Q: What does DFT-PBEsol give for an Er-for-Ti substitution (Er<sub>Ti</sub>) in TiGeO<sub>4</sub> (P2/c) (1 out of 4)?
A: The net spin magnetisation per cell is 4 μ_B and the largest atomic spin magnetic moment is 3.089 μ_B.

Q: What does vdW-DF-C09 give for Mg<sub>4</sub>ZnGa (P4/mmm)?
A: The electronic density of states near the Fermi level (within about 0.2 eV) is 0.375 states/eV per atom.

Task: estimate the mTASK result for a sheet of MgMn2O8.
Answer: computed largest energy gap near the Fermi level 2.471 eV and computed gap between the highest occupied and lowest unoccupied levels 2.471 eV

Task: estimate the WC result for Os<sub>2</sub>SiGe (P2<sub>1</sub>) (remark: doubtful).
Answer: orientationally averaged effective hole mass (harmonic average) 0.896 mₑ

Task: estimate the DFT-HSE06 result for Gd<sub>2</sub>BiO<sub>2</sub> (I4/mmm).
Answer: magnetic moment per atom 2.8 μ_B/atom

Task: estimate the SCAN+rVV10 result for a neutral Te monovacancy (V<sub>Te</sub>) (site 4 of 4) in Mo<sub>4</sub>SSe<sub>3</sub>Te<sub>4</sub> (P1) (24-atom cell, μ<sub>i</sub> = μ<sub>i</sub>(pure element)) (remark: doubtful: it includes the strain energy of another functional's geometry).
Answer: formation energy 2.3 eV

Q: What does MS-B86bl give for a neutral S monovacancy (v<sub>S</sub>) (site 2 of 8) in VW<sub>2</sub>TaS<sub>8</sub> (P3m1) (36-atom cell, μ<sub>i</sub> = μ<sub>i</sub>(pure element)) (remark: doubtful: it includes the strain energy of another functional's geometry)?
A: The formation energy is 0.9 eV.

Q: What does optB88-vdW give for SrMgCu<sub>2</sub>Ga<sub>2</sub>(11-20) surface (P-3m1) (d<sub>slab</sub> = 4.3 Å)?
A: The electronic density of states near the Fermi level (within about 0.2 eV) is 0.378 states/eV per atom.

Q: What does TM give for a Mn-for-Mg substitution (Mn<sub>Mg</sub>) (6-fold site) in Mg<sub>2</sub>SiO<sub>4</sub> (Cmc2<sub>1</sub>) (1 out of 12)?
A: The net spin magnetisation per cell is 5 μ_B and the largest atomic spin magnetic moment is 4.410 μ_B.

Q: What does DFT-HSE06 give for Sn substituting for Ga (11-fold site) in Mg7Ga4 (P-6m2) (1 in 12)?
A: The energy of substitution is 0.0 eV.

Task: estimate the DFT-HSE06 result for the (100) surface of Bi2CuO4 (I4/mmm) (7.8 Å film).
Answer: electron work function 5.3 eV
Experiment gives Bi2CuO4 (P4/ncc) a work function of 5.79 eV (film, UPS secondary-electron cutoff).

Task: estimate the r2SCAN+SOC result for MgAg<sub>3</sub> (P6<sub>3</sub>/mmc).
Answer: electronic density of states near the Fermi level (within about 0.2 eV) 0.252 states/eV per atom